Within r2SCAN, Gd2(CN2)NBr in Cmmm is found to have a V/N of 16.6 Å3/atom.
GdNaSe2 in R-3m was studied in r2SCAN, where its computed E_gap equals 2.33 eV.
Within r²SCAN+rVV10, the (001) surface of ThSbTe in P4/nmm is found to have a surface energy γ of 0.52 J/m2.
Within r²SCAN, from the Fermi surface, hR24-WB3 in R-3m is found to have a ⟨ħω_p⟩ of 3.21 eV.
Within r²SCAN+rVV10, from the Fermi surface, Nb4SiSb2 in I4/mcm is found to have a ⟨ħω_p⟩ of 3.12 eV.
Within r²SCAN+rVV10, a (0 2 1)-oriented Zn2Ag4Zr3 surface in Cccm is found to have a WF of 3.88 eV.
The (010) surface of CaAl2O4 in P21/m was studied in r2SCAN, where its surface energy γ equals 1.10 J/m2.
Within r2SCAN, Y6Ca2BaO12 in P-6 is found to have a ρ of 5.14 g/cc, a decomposition energy (negative if stable) of 39 meV/atom and an E_coh per atom of 6.71 eV atom⁻¹.
Within r²SCAN+rVV10, In2ScCl5 in Pnma is found to have a net magnetic moment μ of 0.00 μB per atom.
AgSn4Se5 in I4/m was studied in r²SCAN+rVV10, where its computed E_gap equals 0.00 eV.
Within an optimally tuned hybrid (PBE-based, with a spin-orbit correction), smithsonite (ZnCO3) in R-3c is found to have a computed E_g^dir − E_g (optimally tuned hybrid) of 0.98 eV.
a (2 1 -1)-oriented Ta2AlO6 surface in P21/c was studied in r2SCAN, where its E_vac − E_VBM equals 4.56 eV.
GaAl2N3 in Cmc21 was studied in Meep, on r²SCAN with the gap of HSE06, where its wire-grid polarizer extinction ratio at 193 nm equals 7.6 dB and its transmittance of the wire-grid polariser at a wavelength of 193 nm equals 52 %.
BeCu2SiTe4 in I-4 was studied in DD-r²SCANH with spin-orbit coupling, where its excess of the smallest direct bandgap over the fundamental bandgap at the DD-r2SCANH level equals 0.33 eV.
Within r2SCAN, the (20-21) surface of TmMn6Ge6 in P6/mmm is found to have a surface energy γ of 1.46 J/m2.
Within r²SCAN+D4, Cd(NH2)I in Pmma is found to have a net magnetic moment μ of 0.00 μB per atom.
Within r2SCAN, AlAuCu4 in C2/m is found to have a rigidity modulus of 45 GPa and a Young modulus of 123 GPa.
Within r2SCAN, Lu2TeO6 in P42/mnm is found to have a net magnetic moment μ of 0.00 μB per atom.
Within r2SCAN, the (10-1) surface of Ti6C3O2 in C2/m is found to have a WF of 3.17 eV.
Within r2SCAN, ZnMg3Se4 in I-42m is found to have a bulk modulus B of 53 GPa.
WCa3O6 in R-3 was studied in HSE06, where its net magnetic moment μ equals 0.00 μB per atom.
Within r²SCAN+rVV10, PdCuSbS3 in P212121 is found to have a LTC in the direction of easiest heat flow at 300 K from the phonon Boltzmann equation at the r2SCAN level of 4.12 W m-1 K-1.
Within r2SCAN, CrMn2I4Br2 in C2/m is found to have a V/N of 33.6 Å3/atom.
Within r2SCAN, Zr6ZnIn5 in Cmmm is found to have a ρ(300 K) for 8 nm × 8 nm wire (r2SCAN, SOC-corrected where applicable) of 30.2 micro-ohm cm, an electron Drude lifetime τ_D at T = 300 K from r2SCAN, with spin–orbit correction if any of 11.1 fs, an electron-phonon resistivity at 77 K in the Ziman approximation of 3.87 micro-ohm cm, a plasma energy ħω_p calculated with r2SCAN, including any SOC shift of 4.48 eV, a relative increase in electron-phonon resistivity with temperature at 300 K in r²SCAN (spin-orbit correction included, if any) of 0.354 % per K and a resistivity along the most resistive direction divided by that along the least resistive (r²SCAN, any spin-orbit correction included) of 3.21.
Within r²SCAN+rVV10, a (3 1 0)-oriented TlNa surface in Cmcm (remark: perhaps lowered by a distortion) is found to have a surface energy γ of 0.44 J/m2.
Within r2SCAN, antiperovskite PbSr3O in Pm-3m is found to have a V/N of 27.6 Å3/atom. Experimentally, PbSr3O (Pm-3m) has a volume of 27.32 Å³/atom (diffraction).
Within Boltzmann equation in the hybrid HSE06, TiTl2O3 in Pnma is found to have a fraction of the lattice thermal conductivity due to wave-like tunneling at 300 K with the HSE06 hybrid functional of 28.33 %, a ratio of κ_L along the most conductive direction to that along the least conductive at 300 K (Boltzmann transport, HSE06) of 2.03, a κ_L along the lowest-κ direction at 300 K (HSE06, BTE) of 0.73 W m-1 K-1, a mean fractional phonon linewidth ⟨Γ/ω⟩ at T = 300 K from HSE06 of 7.6 % and a direction-averaged lattice thermal conductivity κ_lat at 300 K from the HSE06 phonon BTE of 0.99 W m-1 K-1.
Mn2GaPaO6 in R3 was studied in r²SCAN, with HSE06's ε∞, where its frequency of the highest optical mode at the Γ point (LO–TO splitting included) equals 655 cm^-1.
ZrCrSbO6 in P42nm was studied in r²SCAN+U, where its rigidity modulus equals 104 GPa and its Young modulus equals 269 GPa.
a (0 1 0)-oriented WLuN2 surface in Pnma was studied in r²SCAN+rVV10, where its WF equals 3.64 eV.
CaLiSb in Pnma was studied in r2SCAN, where its high-frequency dielectric constant ε_∞ (r2SCAN) equals 9.03.
monoclinic Ga2O3 was studied in r²SCAN, averaged at 300 K, over all directions, where its ⟨m_h*⟩ equals 3.52 m_e.